Calculated properties

Crystal; Symmetry; Method; Result; experiment
Y6PtSe5; C2/m; r²SCAN; "hyperbolic window width 0.00 eV; mean ε2 over 800–2500 nm (interband only, no Drude term) 23"; -
Pd9Al2Sn; P4/mmm; r²SCAN; volume 15.0 Å³ per atom; -
Mg6Sb2N; Fm-3m; r²SCAN; D(EF) 0.50 per eV per atom; -
KSrPSe4; P2_1/m; r2SCAN+rVV10; "electron m* (∥ b) 0.52 m_e; electron m* at 9° relative to the c axis 0.86 m_e; mn* at 9° to the bc-plane normal 1.6 m_e"; -
BiAuBr6; P-1; r2SCAN with spin–orbit coupling; SOC-corrected r2SCAN band gap 1.31 eV; -
MgCo4O8; C2/m; r2SCAN+U; volume 9.7 Å³ per atom; -
FeP4O11 (iron(II) ultraphosphate); P2_1/c; r2SCAN+U; volume 13.5 Å³ per atom; FeP4O11 (P-1): volume 12.67 Å³/atom (293 K, diffraction)
BaLaMnSe3; Cmcm; r2SCAN+rVV10; "log-log slope of magnetic moment versus volume 0.21; bulk modulus of elasticity 43.5 GPa"; -
In7GeIrO8; F-43m; r²SCAN; "avg. Bader vol. (In) 16.8 Å3; avg. Bader vol. (Ge) 8.0 Å3; avg. Bader vol. (Ir) 25.6 Å3; avg. Bader vol. (O) 13.9 Å3"; -
Sc2Hf3Si4; P2_1/c; r²SCAN; D(EF) 0.59 per eV per atom; -
CmAsS; P2_1/m; r²SCAN; formation energy per atom -1.70 eV per atom; -
AsO2; P21/m; r2SCAN+rVV10; electron effective mass m* 0.77 m_e; -
Ti4NiAg; P4/mmm; r²SCAN; volume 15.8 Å³ per atom; -
TiRhIrCu; F-43m; r²SCAN; "DOS(EF) (with SOC) 0.98 per eV per atom; cohesive energy including spin-orbit coupling 5.59 eV per atom"; -
Ba2UTiS6; C2/m; r2SCAN+rVV10; "mean Bader charge on barium atoms 1.54 e; mean Bader charge on uranium atoms 2.10 e; mean Bader charge on titanium atoms 1.81 e; mean Bader charge on sulfur atoms -1.16 e"; -
GdPdSi; Pmmn; r²SCAN; "gadolinium 5d occupation number per atom 2.1; occupied Gd 5d band centre relative to EF -2.78 eV; gadolinium 4f occupation number per atom 7.1; occupied Gd 4f band centre relative to EF -5.27 eV; palladium 4d occupation number per atom 9.2; occupied Pd 4d band centre relative to EF -3.69 eV"; -
V2O3F2; P-1; r2SCAN+U; "effective density of states for holes at T = 300 K 3.1e+20 cm⁻³; energy separation to the next valence band of the same spin 0.13 eV; magnitude of the VBM offset between spin channels 1.55 eV"; -
Na4Pd3RhO8; C2/m; r²SCAN; "PDOS(EF) of palladium 4d orbitals per eV per atom of Pd 0.056; PDOS(EF) of rhodium 4d orbitals per eV per atom of Rh 0.92; PDOS(EF) of oxygen 2p orbitals per eV per atom of O 0.10"; -
Hf2Ti4C3P3; C2/c; r²SCAN; volume 13.5 Å³ per atom; -
Ba2PbTe3; Immm; r2SCAN+rVV10 shifted to the HSE06 gap; "calculated offset of the absorption onset above the band gap 0.00 eV; direct absorption edge (α = 10 μm⁻¹) 2.23 eV; direct contribution to the absorption coefficient at 589 nm 0.00 per μm; ideal solar conversion efficiency of a 0.5 micron thick PV cell without phonon-assisted absorption 18.4 %"; -
Rb2SrMnF6; Fm-3m; r2SCAN+U; "electron effective mass mn* (density of states) 0.31 m_e; effective density of states at the conduction band edge at 300 K 4.4e+18 cm⁻³; energy of the next same-spin conduction band above the lowest conduction band 2.67 eV; energy distance to the bottom of the conduction band of opposite spin 0.22 eV; hole eff. mass 4.3 m_e; hole density-of-states effective mass 14 m_e"; -
CdInPuCl6; P-31c; r2SCAN+U; "Vzz(Cd) -0.29 ×10²¹ V/m²; (Vxx − Vyy)/Vzz at the Cd site 0.28; Vzz(In) -0.58 ×10²¹ V/m²; (Vxx − Vyy)/Vzz at the In site 0.53; magnitude of the In quadrupole coupling constant 10.9 MHz; highest zero-field quadrupole resonance frequency of the In nuclei 1.78 MHz"; -
Cs4KCuO2S; P4/mmm; r2SCAN+rVV10; "mean Bader charge on cesium atoms 0.75 e; mean Bader charge on potassium atoms 0.82 e; mean Bader charge on copper atoms 0.35 e; mean Bader charge on oxygen atoms -1.34 e; mean Bader charge on sulfur atoms -1.50 e"; -
FrCuS; Cmcm; r2SCAN+rVV10; electron effective mass m* 0.39 m_e; -
Ti10GeBi6; P-31m; r²SCAN; "magnitude of the Bi quadrupole coupling constant 222 MHz; highest zero-field quadrupole resonance frequency of the Bi nuclei 34.0 MHz"; -
SmCoB5O10; P2_1/c; r2SCAN+U; "mean Bader charge on samarium atoms 2.32 e; mean Bader charge on cobalt atoms 1.46 e; mean Bader charge on boron atoms 2.43 e; mean Bader charge on oxygen atoms -1.59 e"; -
Sc(NO3)2(OH)·3H2O; P-1; r2SCAN+rVV10; formation energy per atom -1.19 eV per atom; -
AgSb2F12 (silver(II) hexafluoroantimonate); P-1; r2SCAN+rVV10; magnetic moment 0.00 μ_B/atom; -
La2Au4Ga3Sn; P-4m2; r²SCAN; K0 96 GPa; -
Ti3Fe2Pd2As4; Pm; HSE06; calculated energy band gap 0.00 eV; -
NaCdVO4; Cmcm; r²SCAN; r²SCAN bandgap excluding SOC 3.22 eV; -
Sc2CoAgGa4; Amm2; r²SCAN; "PDOS(EF) of scandium 3d orbitals per eV per atom of Sc 0.62; PDOS(EF) of cobalt 3d orbitals per eV per atom of Co 0.95; PDOS(EF) of silver 4d orbitals per eV per atom of Ag 0.050; PDOS(EF) of gallium 4s orbitals per eV per atom of Ga 0.020; PDOS(EF) of gallium 4p orbitals per eV per atom of Ga 0.21"; -